{"compound": "GaScY6N8", "space_group": "C2/m", "method": "PBEsol", "theoretical bandgap [eV]": 0.25}
{"compound": "AlIn2AsSb2", "space_group": "F222", "system": "+3% biaxial strain in the (001) plane, other dimensions held", "method": "TPSS", "theoretical bandgap [eV]": 0.00}
{"compound": "InCuSe2", "space_group": "I41/amd", "method": "r²SCAN", "theoretical bandgap [eV]": 0.00, "measured": "InCuSe2 (chalcopyrite, I-42d): band gap 1.05 eV"}
{"compound": "cubic SnMg2", "system": "on the lattice of Mg2Pb", "method": "WC", "theoretical bandgap [eV]": 0.00, "measured": "unstrained SnMg2 (Fm-3m): band gap 0.22 eV (300 K, indirect)"}
{"compound": "TiZrBa2O6", "space_group": "Pmm2", "system": "+1% biaxial strain in the (001) plane", "method": "PBE", "theoretical bandgap [eV]": 2.29, "measured": "unstrained TiZrBa2O6 (alloy, Pm-3m): band gap 3.3 eV (diffuse reflectance)"}
{"compound": "Nb2O3Se", "space_group": "P3m1", "system": "+3% biaxial strain in the (0001) plane", "method": "LDA", "theoretical bandgap [eV]": 0.00}
{"compound": "InAs", "system": "-1.6% biaxial strain in the (001) plane", "method": "LDA", "theoretical bandgap [eV]": 0.00, "measured": "unstrained InAs (sphalerite, F-43m): band gap 0.36 eV (at Γ)"}
{"compound": "Ge3Si3N8", "space_group": "Cc", "method": "PBE", "theoretical bandgap [eV]": 3.07}
{"compound": "SnSi11", "space_group": "Pmm2", "method": "LDA", "theoretical bandgap [eV]": 0.22}
{"compound": "Si5GeN8", "space_group": "Pm", "system": "+2.4% uniaxial strain along [010], other dimensions held", "method": "HSE06@PBE", "theoretical bandgap [eV]": 5.15}
{"compound": "trigonal Te", "space_group": "P3121", "system": "at 8 GPa", "method": "PBE0", "theoretical bandgap [eV]": 0.00, "measured": "Te (P3121) at ambient pressure: band gap 0.33 eV (298 K)"}
{"compound": "AuLiSe", "space_group": "P63/mmc", "system": "on the lattice of LiAuTe", "method": "PBE+D3(BJ)", "remark": "doubtful: it relaxed to a cell whose proportions differ from the given one's by over 8%", "theoretical bandgap [eV]": 0.00}
{"compound": "4H-SiC", "space_group": "P63mc", "system": "-1.5% biaxial strain in the (0001) plane", "method": "GFN1-xTB (tight binding)", "theoretical bandgap [eV]": 2.33, "measured": "unstrained SiC (4H, P63mc): band gap 3.26 eV (indirect)"}
{"compound": "zinc-blende AlP", "system": "+3% uniaxial strain along [001], other dimensions held", "method": "GW (G0W0@PBE)", "theoretical bandgap [eV]": 2.31, "measured": "unstrained AlP (F-43m): band gap 2.45 eV (300 K)"}
{"compound": "HfAl2BaO6", "space_group": "P4/mmm", "system": "at 1.5 GPa", "method": "HSE06", "theoretical bandgap [eV]": 3.46}
{"compound": "Al4Se3S", "space_group": "P3m1", "system": "-1.5% biaxial strain in the (0001) plane, other dimensions held", "method": "HSE06", "theoretical bandgap [eV]": 1.99}